Calculated properties

PbCdS2 in P3m1, No. 156 / PET-OMat-S (machine-learned potential) / ΔHf -0.49 eV per atom
Cs4GaNbCl12 in R-3m, No. 166 / SevenNet-0 (machine-learned potential) (remark: without LO-TO splitting) / ω_max(Γ) 318 cm^-1
MnFe2Ni3 in C2/m, No. 12, biaxial ε∥ = -1%, (100) plane / MEAM (force field) / volume per atom 11.5 Å^3/atom
Ca4SeTe3 in P-4m2 / MACE-MPA-0 (machine-learned potential) / ΔHf -1.51 eV per atom
InGaAlN3 in P3m1, No. 156, biaxial ε∥ = +2.25%, (0001) plane / PBEsol / (0001) out-of-plane strain -1.344 %
Sr3P2As4I4 in P3m1, No. 156 / PET-OMAD-S (machine-learned potential) (remark: doubtful: it relaxed to a cell whose proportions differ from the given one's by over 8%) / ΔHf -0.39 eV per atom
Y2Ti2O3S3 in P-4m2, No. 115, at 2.5 GPa / PBEsol / calculated Eg 0.00 eV
Fe4SbAs in P4mm, -3.6% biaxial strain in the (110) plane / PBEsol / total magnetic moment per atom 1.18 μB per atom
B2NP in R3m, No. 160, ε_biax = +2% in the (0001) plane, all other strains zero / LDA / calculated Eg 0.54 eV
Au2CuSn3 in C2/m, No. 12, biaxial ε∥ = -1.2%, (100) plane / r²SCAN / longest Au bond length in the first coordination shell 2.904 angstrom / (100) out-of-plane strain 1.212 %
Mg2SnSiO6 in R3 / r²SCAN (remark: without LO-TO splitting) / ω_max(Γ) 714 cm^-1
Ru3Co in R-3m / PBEsol / basal-plane ρλ 3.729 10⁻¹⁶ Ω m² / product of resistivity and electron mean free path along the c direction 5.371 10⁻¹⁶ Ω m²
Cu2GaAlO4 in P-3m1, No. 164 / SevenNet-0+D3(BJ) (machine-learned potential) / ΔHf -1.75 eV per atom
TaWS2Se2 in P3m1, -1.5% biaxial strain in the (0001) plane / PBE+D3(BJ) / (0001) out-of-plane strain 0.409 %
CsYSn2O6 in I-42m / PBEsol / calculated Eg 0.95 eV
Pb2AlTaO6 in P4/mmm / PBEsol (remark: doubtful: it includes the strain energy of another functional's geometry) / ΔHf -2.44 eV per atom
InTe in C2/m, No. 12 / PBE+D3(BJ) / volume per atom 30.2 Å^3/atom [expt.: InTe (Fm-3m): volume 29.22 Å³/atom (diffraction)]
B1 YSb / r²SCAN / volume per atom 29.8 Å^3/atom [expt.: volume 29.28 Å³/atom (diffraction)]
trigonal Se / PBEsol+D3(BJ) / volume per atom 22.3 Å^3/atom [expt.: volume 27.26 Å³/atom (diffraction)]
Chevrel phase Mo6InS8 / PBEsol / DOS within ~0.4 eV of EF 0.515 states/eV per atom
IrNi3Si4 in Pm / PBEsol / volume per atom 12.5 Å^3/atom
ordered InSe0.5S0.5 in P-3m1, No. 164 / PBE+D2 / electron effective mass m* 0.10 m₀
In2GaAlS6 in R3, No. 146 / SevenNet-l3i5 (machine-learned potential) / ΔHf -0.61 eV per atom
La4Se3S2O2 in Amm2, No. 38, at 1 GPa / B3LYP / calculated minimum direct band gap 2.438 eV
ordered Al0.5Ga0.5N in Cm, No. 8 / LDA / electron effective mass m* 0.26 m₀
BaSrZr2O6 in P4/mmm / r²SCAN (remark: doubtful: it includes the strain energy of another functional's geometry) / energy relative to the Amm2 ordering 1.787 meV atom⁻¹
TiTaGeSi3 in C222, No. 21, biaxial ε∥ = -4.5%, (010) plane / PET-OMat-S (machine-learned potential) / strain energy per atom 84.91 meV atom⁻¹ / mean in-plane stress σ∥ (positive = tensile) -21.89 GPa
rutile VO2 in P42/mnm / PBE / ρ 4.618 g/cm^3 / mean nearest-neighbour distance 1.923 angstrom / a 4.584 angstrom / unit-cell parameter c 2.839 angstrom / avg. NN distance at the V site (6 neighbors) 1.930 angstrom [expt.: density 4.65 g/cm³ (C4 (rutile type)), a = 4.549 Å (tetragonal)]
Sc2Se2Te, sheet, -1.5% biaxial strain in its plane / PBE (remark: doubtful) / E_vac − E_VBM 5.35 eV
RhCo2Ni in Pmm2, No. 25 / r²SCAN (remark: doubtful: it includes the strain energy of another functional's geometry) / ΔHf 0.00 eV per atom
CuMnO2 in P-1, +2.4% biaxial strain in the (100) plane / PBEsol / longest Cu bond length in the first coordination shell 1.847 angstrom / (100) out-of-plane strain -2.478 %
V2SbTe2 in P63/mmc, No. 194, using the Ni2SbTe2 cell parameters / LDA / DOS within ~0.2 eV of EF 1.039 states/eV per atom / spin polarization near EF 77.70 % / maximum atom-resolved spin moment 0.567 μ_B